Simulation summary

GGA-PBEsol run on Pb₅STe₄ in C2/m finished: volume = 31.7 Å³/atom
GGA-PBEsol run on CaFeCoSiP in Imm2 finished: volume = 14.1 Å³/atom
optB86b-vdW run on LaCu2In3 in P6/mmm finished: volume = 21.4 Å³/atom
r²SCAN run on ScPt2Ga in I-4m2 finished: volume = 16.0 Å³/atom
LAK run on LuTa₂Ru₃ in P4/mmm finished: volume = 17.2 Å³/atom
MS-PBEl run on C54 TiGe2 in Fddd, -2% biaxial strain in the (100) plane finished: volume = 15.3 Å³/atom; vs observed: unstrained TiGe2 (Fddd): volume = 15.97 Å³/atom (diffraction)
GGA-PBEsol run on In3Al2P4As in Imm2 finished: volume = 23.8 Å³/atom
MS-B86bl run on Ta₄GaC₂P in P6̄m2 finished: volume = 13.8 Å³/atom
PET-OMat-S (machine-learned potential) run on Zr₄SnGe in Imma finished: volume = 21.7 Å³/atom
HSE run on Sn₂Si₈GeC in Cm finished: volume = 20.6 Å³/atom
SCAN+rVV10 run on AuTeH in P1̄ finished: volume = 23.7 Å³/atom
OFR2 run on CaSbAsO6 in P312 finished: volume = 12.5 Å³/atom
GGA-PBEsol run on NiAl₃ in Pmmm finished: volume = 13.8 Å³/atom
GGA-PBEsol run on Pb₄GeCSn₂ in R3m finished: volume = 31.6 Å³/atom
r²SCAN run on BaCdAu₂Zn in F222 finished: volume = 24.4 Å³/atom
PBEsol+D3 run on GaAl₂Sb₃ in I4̄m2, under 0.5 GPa pressure finished: volume = 28.6 Å³/atom